Calculated properties

La3B2C2N2 in C2/m, no. 12 (+0.5% biaxial strain in the (100) plane) was studied in rMS-RPBEl, where its density of states within about 0.2 eV of the Fermi energy equals 0.225 states/eV per atom.

Within MACE-MPA-0 (machine-learned potential), Mo2V3Nb2 in R-3m, no. 166 is found to have an E_f of -0.03 eV atom⁻¹.

Ru4WV5 in P4/mmm, no. 123 was studied in MACE-MPA-0 (machine-learned potential), where its atomic volume equals 13.9 Å³/atom.

Within HSE12s, 1T-palladium diselenide (+2.4% uniaxial strain along [0001], other dimensions held) is found to have a calculated energy band gap of 0.00 eV. Experiment gives unstrained PdSe2 (layered pentagonal, Pbca) a band gap of 0.5 eV (optical transmission and reflection).

Within PBEsol, AgAlSe2 in Pna21 is found to have a direction-averaged hole mass m_h (harmonic mean) of 0.382 m₀.

Pb4SnSe3Te2 in R-3m was studied in HSE06, where its calculated direct band gap equals 0.705 eV.

GaMgF5 in C2/c, no. 15 was studied in vdW-DF, where its calculated energy band gap equals 5.41 eV.

Within AM05, Ag4Al3GaTe8 in Cm (-1.5% uniaxial strain along [001]) is found to have a density of states within about 0.4 eV of the Fermi energy of 0.096 states/eV per atom.